* Mg2HfTi3O10 (space group Cm): SevenNet-0 (machine-learned potential) polycrystalline shear modulus in the Voigt-Reuss-Hill approximation 61.55 GPa, Young's modulus E in the Hill approximation 162.7 GPa, maximum phonon frequency at Γ (simulation cell) 733.0 cm⁻¹, energy relative to the composition-weighted average of MgTi2O5 and MgHf2O5 in their Cmcm forms 12.40 meV per atom, ν (Hill average) 0.322, polycrystalline longitudinal elastic wave velocity vl 7.188 km s⁻¹
* CuInSe2 (space group I-42m): PET-MAD-S 1.6 (machine-learned potential) polycrystalline shear modulus in the Voigt-Reuss-Hill approximation 9.76 GPa, Young's modulus E in the Hill approximation 25.69 GPa, elastic constant C11 38.25 GPa, elastic constant C12 27.18 GPa, elastic constant C13 13.67 GPa, elastic constant C33 30.44 GPa [observed: CuInSe2 (I-42d): shear modulus = 21.81 GPa (polycrystal, 295 K, from pulse-echo speeds of sound); CuInSe2 (chalcopyrite, I-42d): Young's modulus = 68.8 GPa (ultrasound)]
* Ni5Pt4 (space group I4/mmm): EAM (force field) polycrystalline shear modulus in the Voigt-Reuss-Hill approximation 56.55 GPa, Young's modulus E in the Hill approximation 155.4 GPa, elastic constant C11 300.9 GPa, elastic constant C12 127.5 GPa, elastic constant C13 181.9 GPa, elastic constant C33 260.9 GPa
* Hg2Zn3CdS2Se4 (space group P1): PET-OMat-S+D3(BJ) (machine-learned potential) polycrystalline shear modulus in the Voigt-Reuss-Hill approximation 20.05 GPa, Young's modulus E in the Hill approximation 53.92 GPa, maximum phonon frequency at Γ (simulation cell) 303.6 cm⁻¹, energy relative to the composition-weighted average of HgZn2SSe2 and HgCd2SSe2 in their Cm forms 2.118 meV per atom, ν (Hill average) 0.344, polycrystalline longitudinal elastic wave velocity vl 3.708 km s⁻¹
* Cd3HgSn2Si2P8 (space group C2): PET-MAD-S 1.6 (machine-learned potential) polycrystalline shear modulus in the Voigt-Reuss-Hill approximation 31.05 GPa, Young's modulus E in the Hill approximation 80.65 GPa, maximum phonon frequency at Γ (simulation cell) 506.3 cm⁻¹, energy relative to the composition-weighted average of Hg2SnSiP4 and Cd2SnSiP4 in their Ama2 forms -1.176 meV per atom, ν (Hill average) 0.298, polycrystalline longitudinal elastic wave velocity vl 4.751 km s⁻¹
* Ru3Co2Ni2 (space group Cm): MACE-MPA-0 (machine-learned potential) polycrystalline shear modulus in the Voigt-Reuss-Hill approximation 125.8 GPa, Young's modulus E in the Hill approximation 320.7 GPa, ν (Hill average) 0.274, polycrystalline longitudinal elastic wave velocity vl 6.257 km s⁻¹, transverse wave speed cT in a polycrystalline solid 3.489 km s⁻¹, Debye temperature from elastic wave velocities 500.3 K
* Ba3Hf3AsP5 (space group Cm): PET-OMat-S (machine-learned potential) polycrystalline shear modulus in the Voigt-Reuss-Hill approximation 43.85 GPa, Young's modulus E in the Hill approximation 109.2 GPa, maximum phonon frequency at Γ (simulation cell) 304.7 cm⁻¹, energy relative to the composition-weighted average of BaHfAs2 and BaHfP2 in their R-3m forms 1.244 meV per atom, ν (Hill average) 0.244, polycrystalline longitudinal elastic wave velocity vl 4.470 km s⁻¹
* AuCuSn3 (space group P-1): PET-OMat-S (machine-learned potential) polycrystalline shear modulus in the Voigt-Reuss-Hill approximation 9.17 GPa, Young's modulus E in the Hill approximation 26.19 GPa, ν (Hill average) 0.428, polycrystalline longitudinal elastic wave velocity vl 2.812 km s⁻¹, transverse wave speed cT in a polycrystalline solid 0.997 km s⁻¹, Debye temperature from elastic wave velocities 120.0 K
* Cr3Au5 (space group Cmmm): SevenNet-l3i5 (machine-learned potential) (remark: not the ground state; doubtful: it relaxed to a cell whose proportions differ from the given one's by over 8%) polycrystalline shear modulus in the Voigt-Reuss-Hill approximation 28.42 GPa, Young's modulus E in the Hill approximation 79.38 GPa, ν (Hill average) 0.397
* Cd5SSe2Te2 (space group Cm): PET-MAD-S 1.6 (machine-learned potential) polycrystalline shear modulus in the Voigt-Reuss-Hill approximation 14.19 GPa, Young's modulus E in the Hill approximation 38.51 GPa, ν (Hill average) 0.356, polycrystalline longitudinal elastic wave velocity vl 3.405 km s⁻¹, transverse wave speed cT in a polycrystalline solid 1.608 km s⁻¹, Debye temperature from elastic wave velocities 172.5 K
* Ga8Te3Se5 (space group Cm): PET-OMAD-S+D3(BJ) (machine-learned potential) polycrystalline shear modulus in the Voigt-Reuss-Hill approximation 21.63 GPa, Young's modulus E in the Hill approximation 54.18 GPa, ν (Hill average) 0.253
* VPt7 (space group I4/mmm): MEAM (force field) polycrystalline shear modulus in the Voigt-Reuss-Hill approximation 82.80 GPa, Young's modulus E in the Hill approximation 226.4 GPa, elastic constant C11 362.1 GPa, elastic constant C12 251.0 GPa, elastic constant C13 235.3 GPa, elastic constant C33 397.7 GPa
* Pd3NiSb8 (space group R-3): SevenNet-0 (machine-learned potential) polycrystalline shear modulus in the Voigt-Reuss-Hill approximation 11.53 GPa, Young's modulus E in the Hill approximation 33.14 GPa, elastic constant C11 104.3 GPa, elastic constant C12 81.12 GPa, elastic constant C13 78.77 GPa, elastic constant C33 101.9 GPa
* Ga4Ge4Te3S (space group Pm): PET-OMat-S+D3(BJ) (machine-learned potential) polycrystalline shear modulus in the Voigt-Reuss-Hill approximation 20.86 GPa, Young's modulus E in the Hill approximation 51.59 GPa, maximum phonon frequency at Γ (simulation cell) 292.2 cm⁻¹, energy relative to the composition-weighted average of GaGeTe and GaGeS in their R-3m forms 8.286 meV per atom, ν (Hill average) 0.237
* Ag4SiCO6 (space group Pm): SevenNet-0 (machine-learned potential) polycrystalline shear modulus in the Voigt-Reuss-Hill approximation 15.10 GPa, Young's modulus E in the Hill approximation 41.34 GPa, maximum phonon frequency at Γ (simulation cell) 1477 cm⁻¹, ν (Hill average) 0.369, polycrystalline longitudinal elastic wave velocity vl 3.493 km s⁻¹, transverse wave speed cT in a polycrystalline solid 1.590 km s⁻¹
* Fe13Si2 (space group C2/m): r2SCAN (remark: doubtful) polycrystalline shear modulus in the Voigt-Reuss-Hill approximation 69.60 GPa, Young's modulus E in the Hill approximation 184.2 GPa, ν (Hill average) 0.323, polycrystalline longitudinal elastic wave velocity vl 5.945 km s⁻¹, transverse wave speed cT in a polycrystalline solid 3.039 km s⁻¹, Debye temperature from elastic wave velocities 449.2 K
* In7GaS8 (space group Cm): PET-OMat-S+D3(BJ) (machine-learned potential) polycrystalline shear modulus in the Voigt-Reuss-Hill approximation 17.25 GPa, Young's modulus E in the Hill approximation 43.40 GPa, maximum phonon frequency at Γ (simulation cell) 322.8 cm⁻¹, energy relative to the composition-weighted average of GaS and InS in their P63/mmc forms 9.630 meV per atom, ν (Hill average) 0.259
* ZrHgS2 (space group R-3m): PET-MAD-S 1.6 (machine-learned potential) polycrystalline shear modulus in the Voigt-Reuss-Hill approximation 11.77 GPa, Young's modulus E in the Hill approximation 28.65 GPa, elastic constant C11 82.59 GPa, elastic constant C12 14.45 GPa, elastic constant C13 -1.70 GPa, elastic constant C33 15.71 GPa
* InAl3P2As2 (space group Cm): GFN1-xTB (tight binding) polycrystalline shear modulus in the Voigt-Reuss-Hill approximation 26.57 GPa, Young's modulus E in the Hill approximation 70.16 GPa, ν (Hill average) 0.321, hardness (Vickers, empirical estimate) 4.011 GPa, polycrystalline longitudinal elastic wave velocity vl 5.178 km s⁻¹, transverse wave speed cT in a polycrystalline solid 2.661 km s⁻¹
* V3Ru2 (space group P4/mmm): MACE-MPA-0 (machine-learned potential) polycrystalline shear modulus in the Voigt-Reuss-Hill approximation 82.86 GPa, Young's modulus E in the Hill approximation 222.3 GPa, elastic constant C11 317.0 GPa, elastic constant C12 184.2 GPa, elastic constant C13 192.6 GPa, elastic constant C33 325.7 GPa
* Ag2Al2SO3 (space group C2): MACE-MPA-0 (machine-learned potential) polycrystalline shear modulus in the Voigt-Reuss-Hill approximation 25.09 GPa, Young's modulus E in the Hill approximation 67.66 GPa, maximum phonon frequency at Γ (simulation cell) 820.8 cm⁻¹, ν (Hill average) 0.348, polycrystalline longitudinal elastic wave velocity vl 4.717 km s⁻¹, transverse wave speed cT in a polycrystalline solid 2.276 km s⁻¹
* GaSeS (space group P1): r2SCAN polycrystalline shear modulus in the Voigt-Reuss-Hill approximation 16.80 GPa, Young's modulus E in the Hill approximation 41.38 GPa, ν (Hill average) 0.231
* Pt3Ni5 (space group R3m): MACE-MPA-0 (machine-learned potential) polycrystalline shear modulus in the Voigt-Reuss-Hill approximation 80.97 GPa, Young's modulus E in the Hill approximation 216.4 GPa, elastic constant C11 369.6 GPa, elastic constant C12 171.6 GPa, elastic constant C13 147.0 GPa, elastic constant C33 323.1 GPa
* SrCaMgPBi (space group Cmc2_1): SevenNet-l3i5 (machine-learned potential) polycrystalline shear modulus in the Voigt-Reuss-Hill approximation 16.76 GPa, Young's modulus E in the Hill approximation 42.30 GPa, maximum phonon frequency at Γ (simulation cell) 279.4 cm⁻¹, ν (Hill average) 0.261, polycrystalline longitudinal elastic wave velocity vl 3.413 km s⁻¹, transverse wave speed cT in a polycrystalline solid 1.940 km s⁻¹